Simulation summary

According to PET-OMat-S (machine-learned potential), Ba₂FeTeO₆ (Fm3̄m, No. 225) has a Voigt–Reuss–Hill shear modulus of 33.27 GPa, an E_VRH of 90.73 GPa, a single-crystal elastic constant C11 of 123.4 GPa, a single-crystal elastic constant C12 of 104.5 GPa, a single-crystal elastic constant C44 of 71.65 GPa and a Poisson's ratio (Hill) of 0.363. According to DFT-PBEsol, B8 beryllium sulphide has a lowest zone-center optical phonon frequency (negative if imaginary) of -171.0 cm⁻¹, a mean high-frequency relative permittivity of 9.307, a static refractive index n(0) averaged over directions of 3.051 and a n_e − n_o of 0.149. According to DFT-PBE, MgNiH₂ (P4/mmm, No. 123) ((001) in-plane biaxial strain of +3%) has a volume of 9 Å³/atom. At the DFT-r2SCAN level, KLiTe2 (P63/mmc) (at 6 GPa) (remark: without LO-TO splitting) shows a highest Γ-point phonon frequency of 257 cm⁻¹. Experimentally, AlScO3 (perovskite, Pnma) has a shear modulus of 140 GPa (isotropic aggregate). According to DFT-PBEsol, AlScO₃ (P3m1, No. 156) has a Voigt–Reuss–Hill shear modulus of 52.83 GPa, an E_VRH of 134.2 GPa, a single-crystal elastic constant C11 of 330.9 GPa, a single-crystal elastic constant C12 of 121.5 GPa and a single-crystal elastic constant C13 of 46.46 GPa. According to DFT-PBEsol, ordered Sc₀.₅Al₀.₅N (P4/mmm, No. 123) (+1.6% (110) biaxial strain, out-of-plane dimension fixed) has an effective mass of electrons of 0.21 m_e. At the DFT-PBE level, TaRh₂CuAl₈ (Cmmm, No. 65) shows an electronic density of states near the Fermi level (within about 0.4 eV) of 0.405 states/eV per atom. According to DFT-PBE, hexagonal La2O2S (P-3m1) (+4.5% shear strain between [11-20] and [1-100]) has a calculated band gap of 3.0 eV. At the DFT (LDA) level, ordered In₀.₁₂₅Ga₀.₈₇₅Se₀.₈₇₅S₀.₁₂₅ (P3m1, No. 156) (remark: doubtful: it includes the strain energy of another functional's geometry) shows an E_f of -0.6 eV/atom. According to DFT-PBE, aluminium antimonate (P3₁21, No. 152) ((0001) in-plane biaxial strain of +1.5%) has an a-axis length of 5.414 angstrom, a c-axis length of 11.94 angstrom, a density of 3.496 g cm⁻³, an average nearest-neighbour interatomic distance of 1.792 angstrom, a shortest center-to-vertex distance in the Sb coordination polyhedron of 1.886 angstrom and a maximum first-shell Sb–neighbour separation r_max of 1.893 angstrom. According to MACE-MPA-0 (machine-learned potential), Y₂Cr₂O₃S₃ (P4̄m2, No. 115) (remark: without LO-TO splitting) has a highest Γ-point phonon frequency of 585 cm⁻¹. Experimentally, HgTe (F-43m) has a volume of 34.01 Å³/atom (diffraction). At the DFT (LDA) level, HgTe (F-43m) shows a volume of 33 Å³/atom.